Calculated properties

| Formula | Symmetry | System | Method | Result | lab value |
|---|---|---|---|---|---|
| triclinic CaMgTl2BrCl5 | P1 | pressurized to 3 GPa | DFT (PBEsol) | lattice constant a 6.830 Å; lattice constant b 6.830 Å; lattice constant c 7.156 Å; density 4.922 g/cm³; mean distance to the nearest neighbour 2.608 Å; shortest distance from Ca to its first shell of neighbours 2.609 Å | - |
| orthorhombic MgCd3SeTe3 | Pmm2 | under uniaxial strain of -1% in the [010] direction | r2SCAN meta-GGA | lattice constant a 4.505 Å; lattice constant b 4.557 Å; lattice constant c 12.82 Å; density 5.195 g/cm³; mean distance to the nearest neighbour 2.749 Å; shortest distance from Cd to its first shell of neighbours 2.702 Å | - |
| RbLiSe | P-6m2 | - | DFT (PBEsol) | lattice constant a 4.385 Å; lattice constant c 4.967 Å; density 3.441 g/cm³; mean distance to the nearest neighbour 2.870 Å | - |
| hexagonal PbHgSSe | P63mc | pressurized to 1 GPa | r2SCAN+rVV10 | lattice constant a 4.075 Å; lattice constant c 15.37 Å; density 7.799 g/cm³; mean distance to the nearest neighbour 2.657 Å; mean distance from the Hg site to its 4 nearest neighbours 2.590 Å | - |
| hexagonal LaNiSb | P63/mmc | - | DFT (PBEsol) | lattice constant a 4.365 Å; lattice constant c 8.342 Å; density 7.706 g/cm³; mean distance to the nearest neighbour 2.770 Å | a = 4.406, c = 8.396 Å (X-ray powder diffraction) |
| orthorhombic Sr2Au3Ga | Pmm2 | - | r2SCAN meta-GGA | lattice constant a 4.074 Å; lattice constant b 4.619 Å; lattice constant c 8.067 Å; density 9.144 g/cm³; mean distance to the nearest neighbour 2.844 Å | - |
| tetragonal V5S4 | I4/m | - | r2SCAN meta-GGA | lattice constant a 8.930 Å; lattice constant c 3.168 Å; density 5.034 g/cm³; mean distance to the nearest neighbour 2.339 Å | a = 8.988, c = 3.224 Å (diffraction) |
| CuAu-ordered copper indium disulfide | - | - | r2SCAN meta-GGA | lattice constant a 3.932 Å; lattice constant c 5.488 Å; density 4.745 g/cm³; mean distance to the nearest neighbour 2.357 Å; shortest distance from S to its first shell of neighbours 2.313 Å; longest distance from S to its first shell of neighbours 2.489 Å | a = 3.932, c = 5.498 Å (single crystal, single-crystal X-ray diffraction); CuInS2 (chalcopyrite, I-42d): density = 4.75 g/cm³ |
| Ga2Te5 | I4/m | +1.2% uniaxial strain along [001] | r2SCAN meta-GGA | lattice constant a 8.127 Å; lattice constant c 7.002 Å; density 5.583 g/cm³; mean distance to the nearest neighbour 2.711 Å; shortest distance from Te to its first shell of neighbours 2.657 Å; longest distance from Te to its first shell of neighbours 3.040 Å | unstrained Ga2Te5 (I4/m): a = 7.913, c = 6.848 Å (X-ray diffraction); unstrained Ga2Te5 (tetragonal, I4/m): density = 5.85 g/cm³ (single crystal, directly measured density) |
| rhombohedral Al5N2P2As | R3m | under uniaxial strain of -3% in the [1-100] direction | r2SCAN meta-GGA | lattice constant a 3.517 Å; lattice constant c 44.82 Å; density 3.048 g/cm³; mean distance to the nearest neighbour 2.102 Å; shortest distance from P to its first shell of neighbours 2.260 Å; longest distance from P to its first shell of neighbours 2.343 Å | - |
| TiSi3C4 | P3m1 | - | r2SCAN meta-GGA | lattice constant a 3.126 Å; lattice constant c 10.40 Å; density 3.398 g/cm³; mean distance to the nearest neighbour 1.906 Å; shortest distance from Si to its first shell of neighbours 1.879 Å; longest distance from Si to its first shell of neighbours 1.907 Å | - |
| Sn4S2SeTe | I-4m2 | at 1.5 GPa | r2SCAN meta-GGA | lattice constant a 5.987 Å; lattice constant c 11.87 Å; density 5.818 g/cm³; mean distance to the nearest neighbour 2.882 Å; mean distance from the Sn site to its 6 nearest neighbours 2.987 Å | - |
| monoclinic BaSrMgB2S6 | Cm | (100)-plane biaxial strain: +2% | r2SCAN meta-GGA | lattice constant a 11.27 Å; lattice constant b 6.532 Å; lattice constant c 7.729 Å; density 3.105 g/cm³; mean distance to the nearest neighbour 2.128 Å; shortest distance from B to its first shell of neighbours 1.799 Å | - |
| trigonal ZrMoSeTe3 | P3m1 | - | r2SCAN+rVV10 | lattice constant a 3.677 Å; lattice constant c 13.83 Å; density 6.652 g/cm³; mean distance to the nearest neighbour 2.746 Å | - |
| tetragonal ZrTiNi2Ge4 | P4mm | - | r2SCAN meta-GGA | lattice constant a 3.746 Å; lattice constant c 8.734 Å; density 7.410 g/cm³; mean distance to the nearest neighbour 2.537 Å | - |
| trigonal KLiHgF6 | P312 | - | r2SCAN meta-GGA | lattice constant a 5.370 Å; lattice constant c 5.792 Å; density 4.140 g/cm³; mean distance to the nearest neighbour 2.093 Å | - |
| trigonal PtNiSi | P3m1 | - | r2SCAN meta-GGA | lattice constant a 3.855 Å; lattice constant c 6.269 Å; density 11.60 g/cm³; mean distance to the nearest neighbour 2.318 Å; shortest distance from Pt to its first shell of neighbours 2.383 Å; longest distance from Pt to its first shell of neighbours 2.854 Å | - |
| hexagonal SiSn | P63mc | pressurized to 2 GPa | DFT (PBEsol) | lattice constant a 4.182 Å; lattice constant c 6.895 Å; density 4.668 g/cm³; mean distance to the nearest neighbour 2.566 Å; shortest distance from Si to its first shell of neighbours 2.566 Å; longest distance from Si to its first shell of neighbours 2.579 Å | - |
| tetragonal AcSBr | P4/nmm | - | r2SCAN meta-GGA | lattice constant a 5.127 Å; lattice constant c 7.338 Å; density 5.836 g/cm³; mean distance to the nearest neighbour 3.099 Å; mean distance from S to its 4 nearest neighbours 2.969 Å | - |
| tetragonal Mg3BN3 (magnesium boronitride) | P4/mmm | (001)-plane biaxial strain: -1.6% | r2SCAN meta-GGA | lattice constant a 3.028 Å; lattice constant c 7.894 Å; density 2.885 g/cm³; mean distance to the nearest neighbour 1.748 Å; shortest distance from Mg to its first shell of neighbours 2.027 Å; longest distance from Mg to its first shell of neighbours 2.218 Å | Mg3BN3 (tetragonal, high-pressure phase): density = 2.8 g/cm³ (calculated from lattice parameters) |
| TaVNi6 | Cmmm | +2% uniaxial strain along [100] | r2SCAN meta-GGA | lattice constant a 5.120 Å; lattice constant b 7.190 Å; lattice constant c 5.022 Å; density 10.49 g/cm³; mean distance to the nearest neighbour 2.477 Å; shortest distance from V to its first shell of neighbours 2.511 Å | - |
| Ag2AlBO4 | I-4 | - | HSE06 hybrid DFT | lattice constant a 4.839 Å; lattice constant c 7.446 Å; density 6.049 g/cm³; mean distance to the nearest neighbour 1.752 Å | - |
| monoclinic Cu4AlGaS6 | Cm | (001)-plane biaxial strain: +2.4% | r2SCAN meta-GGA | lattice constant a 6.621 Å; lattice constant b 11.43 Å; lattice constant c 6.392 Å; density 4.019 g/cm³; mean distance to the nearest neighbour 2.270 Å; shortest distance from Al to its first shell of neighbours 2.273 Å | - |
| CaF2-type iron disilicide | - | (111)-plane biaxial strain: +0.5% | r2SCAN meta-GGA | lattice constant a 5.351 Å; density 4.857 g/cm³; mean distance to the nearest neighbour 2.314 Å; shortest distance from Fe to its first shell of neighbours 2.314 Å; longest distance from Fe to its first shell of neighbours 2.318 Å; strain normal to the (111) plane -0.585 % | unstrained FeSi2 (Cmce): density = 4.74 g/cm³; unstrained FeSi2 (γ, cubic CaF2 type, Fm-3m): a = 5.43 Å (metastable phase) |
| M'-yttrium orthotantalate | - | - | HSE06 hybrid DFT | lattice constant a 5.111 Å; lattice constant b 5.474 Å; lattice constant c 5.292 Å; density 7.537 g/cm³; mean distance to the nearest neighbour 1.971 Å; β of the conventional cell 96.51 ° | a = 5.109, c = 5.296 Å (powder, synchrotron X-ray diffraction, on the paper's own axes); YTaO4 (M' monoclinic, P2/c): density = 7.55 g/cm³ (lightly doped phosphor) |
| zinc-blende SiGe | F-43m | (111)-plane biaxial strain: +1.2% | r2SCAN meta-GGA | lattice constant a 5.581 Å; density 3.850 g/cm³; mean distance to the nearest neighbour 2.403 Å; shortest distance from Ge to its first shell of neighbours 2.403 Å; longest distance from Ge to its first shell of neighbours 2.421 Å; strain normal to the (111) plane -0.408 % | - |
| tetragonal Ag2CdI4 (silver tetraiodocadmate) | P-42m | - | HSE06 hybrid DFT | lattice constant a 6.600 Å; lattice constant c 6.364 Å; density 5.006 g/cm³; mean distance to the nearest neighbour 2.834 Å | - |
| monoclinic CsHgBrI2 | P21/m | - | r2SCAN meta-GGA | lattice constant a 8.302 Å; lattice constant b 6.912 Å; lattice constant c 8.552 Å; density 4.708 g/cm³; mean distance to the nearest neighbour 2.878 Å; β of the conventional cell 106.5 ° | - |
| K2ThCu2S4 | C2/m | at 6 GPa | HSE06 hybrid DFT | lattice constant a 14.12 Å; lattice constant b 3.910 Å; lattice constant c 7.251 Å; density 4.992 g/cm³; mean distance to the nearest neighbour 2.551 Å; shortest distance from S to its first shell of neighbours 2.336 Å | K2ThCu2S4 (C2/m): a = 14.522, b = 4.026, c = 7.566 Å (on the paper's own axes) |
| tetragonal BaFeRhP2 | I-4m2 | - | r2SCAN meta-GGA | lattice constant a 3.875 Å; lattice constant c 12.59 Å; density 6.289 g/cm³; mean distance to the nearest neighbour 2.489 Å | - |
| monoclinic In2AsSb | C2/m | - | DFT (PBEsol) | lattice constant a 7.024 Å; lattice constant b 4.054 Å; lattice constant c 7.399 Å; density 7.086 g/cm³; mean distance to the nearest neighbour 2.876 Å; mean distance from As to its 6 nearest neighbours 2.824 Å | - |
| rhombohedral Sb2S2Te | R-3m | - | r2SCAN+D3(BJ) | lattice constant a 4.019 Å; lattice constant c 28.70 Å; density 5.401 g/cm³; mean distance to the nearest neighbour 2.772 Å; shortest distance from Sb to its first shell of neighbours 2.684 Å; longest distance from Sb to its first shell of neighbours 2.684 Å | - |